According to GGA-PBE, Pt2Mo-type Ni2Mo (space group No. 71) has a V/N of 12.3 Å^3/atom. At the GGA-PBEsol level, ZnCdMg6O8 (space group No. 123) (+2% uniaxial strain along [001]) shows a V/N of 10.1 Å^3/atom. According to rev-vdW-DF2, Si8C7Ge (space group P3m1) (at 4 GPa) has a V/N of 11.5 Å^3/atom. According to GGA-PBE, In2CO (space group No. 227) has a V/N of 13.9 Å^3/atom. According to PET-MAD-S 1.6 (machine-learned potential), BiScO3 (space group R3c) (-1% biaxial strain in the (0001) plane) has a V/N of 13.5 Å^3/atom. Experimentally, unstrained BiScO3 (C2) has a volume of 13.73 Å³/atom (diffraction). At the SevenNet-0 (machine-learned potential) level, RuNi (space group No. 123) shows a V/N of 12.5 Å^3/atom. At the r2SCAN meta-GGA level, SnFe3 (space group No. 225) (no spin) shows a V/N of 12.4 Å^3/atom. When SnFe3 (P63/mmc) is measured, the volume is 13.98 Å³/atom (diffraction). According to GGA-PBE, 2H-ZnS has a V/N of 20.2 Å^3/atom. In the lab, ZnS (P63mc) shows a volume of 19.81 Å³/atom (diffraction). At the PET-OMat-S (machine-learned potential) level, Ni3Pd3CoMn (space group No. 99) (+1% uniaxial strain along [001]) shows a V/N of 13.0 Å^3/atom. At the vdW-DF-C09 level, GaIn3N2As2 (space group No. 160) shows a V/N of 20.7 Å^3/atom. At the PET-OMAD-S+D3(BJ) (machine-learned potential) level, MoWS3Se (space group No. 156) (+0.8% biaxial strain in the (0001) plane) shows a V/N of 17.2 Å^3/atom. According to MACE-MPA-0+D3(BJ) (machine-learned potential), Cd2SSe (space group No. 156) (+0.5% uniaxial strain along [0001]) has a V/N of 27.1 Å^3/atom.